We ran PBEsol on V₃Ru (Cmcm) and found that its mean atomic volume is 13.0 Å³/atom.

When ordered ZnSe₀.₅S₀.₅ (P4/nmm) (superlattice, 2/2 stacking) is calculated with LDA, the mean atomic volume is 17.0 Å³/atom.

We ran revTPSS on ordered MgPtAl₀.₅Ga₀.₅ (P-6m2) (superlattice, 1/1 stacking) and found that its mean atomic volume is 15.9 Å³/atom.

When Al2Si2SbP (Pm) (1 + 1 superlattice) is calculated with r2SCAN, the mean atomic volume is 23.2 Å³/atom.

We ran r²SCAN+D3(BJ) on HfZrSe2Te2 (P3m1) (1 + 1 superlattice) and found that its mean atomic volume is 28.1 Å³/atom.

When Y₄PdAuPb₂ (Pm) (superlattice, 1/1 stacking) is calculated with PBEsol, the mean atomic volume is 25.3 Å³/atom.

When CsCN (cesium cyanide) (R3m) is calculated with PBEsol, the mean atomic volume is 24.3 Å³/atom.

We ran r²SCAN+rVV10 on CoNi₃Se₄ (P-43m) and found that its mean atomic volume is 18.2 Å³/atom.

We ran r2SCAN on ST12 silicon and found that its mean atomic volume is 18.3 Å³/atom. As measured, Si (Fd-3m) has a volume of 20.02 Å³/atom (300 K, diffraction).

We ran r2SCAN on HfTiZnN (P2/c) (2 + 2 superlattice) and found that its mean atomic volume is 14.1 Å³/atom.

We ran HSE06 on rock-salt SnTe (Fm-3m) and found that its mean atomic volume is 32.2 Å³/atom. Experimentally, it has a volume of 31.55 Å³/atom (diffraction).

We ran PBEsol on Nb2Co (I4/mcm) and found that its mean atomic volume is 15.1 Å³/atom.

When ordered NbTiMo₀.₅W₀.₅Co (Pma2) (superlattice, 2/2 stacking) is calculated with r2SCAN, the mean atomic volume is 15.0 Å³/atom.

When Ba2CrWNi2As4 (C222) (2 + 2 superlattice) is calculated with SevenNet-0 (machine-learned potential), the mean atomic volume is 21.5 Å³/atom.

We ran HSE06 on CaMg₂S₃ (P-3m1) and found that its mean atomic volume is 19.3 Å³/atom.

We ran PBEsol on MoFe₃ (Cmcm) and found that its mean atomic volume is 11.9 Å³/atom.

We ran r2SCAN on TaTi (Pmma) (superlattice, 2/2 stacking) and found that its mean atomic volume is 17.8 Å³/atom.

When Hf3Nb3Si2 (R32) (1 + 1 superlattice) is calculated with MACE-MPA-0 (machine-learned potential), the mean atomic volume is 17.5 Å³/atom.

When VSeS (P-3m1) (2 + 2 superlattice) is calculated with rev-vdW-DF2, the mean atomic volume is 18.2 Å³/atom.

We ran r2SCAN on Pb5SnS6 (P4/mmm) and found that its mean atomic volume is 26.3 Å³/atom.

We ran MS-B86bl on TiNb (P-3m1) (superlattice, 2/2 stacking) and found that its mean atomic volume is 17.9 Å³/atom.

When Nb3TaTiMo2 (R3m) (1 + 1 superlattice) is calculated with HSE06, the mean atomic volume is 16.9 Å³/atom.

We ran PBEsol on ReAuGa₂ (Pmma) and found that its mean atomic volume is 15.8 Å³/atom.

We ran PBEsol on rock salt mercury sulfide and found that its mean atomic volume is 20.4 Å³/atom. As measured, HgS (F-43m) has a volume of 25.05 Å³/atom (diffraction).